Calculated properties

Experimentally, Ga2O3 (R-3c) has a band gap of 5.1 eV (α, corundum).
Task: estimate the HSE06 result for alpha-Ga2O3.
Answer: computed band gap 4.70 eV

Task: estimate the HSE06 result for TaMnCoAl in F-43m.
Answer: computed band gap 1.49 eV

Q: What does HSE06 give for Ca3LiO6Ru in R-3c?
A: The computed band gap is 2.85 eV.

Q: What does HSE06 give for CsP3Si9 in Pmmn?
A: The computed band gap is 0.91 eV.

Task: estimate the HSE06 result for Ag4Bi2O5 in Pnna.
Answer: computed band gap 2.84 eV

Task: estimate the HSE06 result for Rh2SnTe in P2_1.
Answer: computed band gap 0.00 eV

Q: What does DD-r²SCANH with spin-orbit coupling give for Sr2CuGa2P3 in P-6m2?
A: The computed band gap is 0.62 eV.

Q: What does HSE06 give for GaS2 in P-1?
A: The computed band gap is 2.17 eV.

Task: estimate the r²SCAN result for TlTaNb12O33 in Pmmm.
Answer: computed band gap 1.78 eV

Q: What does HSE06 give for LiO4SiTi in Pnma?
A: The computed band gap is 2.99 eV.

Q: What does HSE06 give for Cl2Se10Zn11 in P-4m2?
A: The computed band gap is 2.60 eV.

Q: What does HSE06 give for Li2O5Te2 in Pbcn?
A: The computed band gap is 4.37 eV.

Q: What does r²SCAN give for Hg6N8Zr13 in R-3m?
A: The computed band gap is 0.00 eV.

Task: estimate the vdW-DF3-opt2 result for Cs2Cu7Sb2 in P321.
Answer: computed band gap 0.00 eV

Task: estimate the r²SCAN+rVV10 result for Ge6Hf4SbTe in Amm2.
Answer: computed band gap 0.00 eV

As measured, BiS2 (monoclinic high-pressure phase, C2/m) has a band gap of 1.1 eV (powder, UV-Vis-NIR spectroscopy).
Q: What does vdW-DF-cx give for BiS2 in Cmc2_1?
A: The computed band gap is 1.01 eV.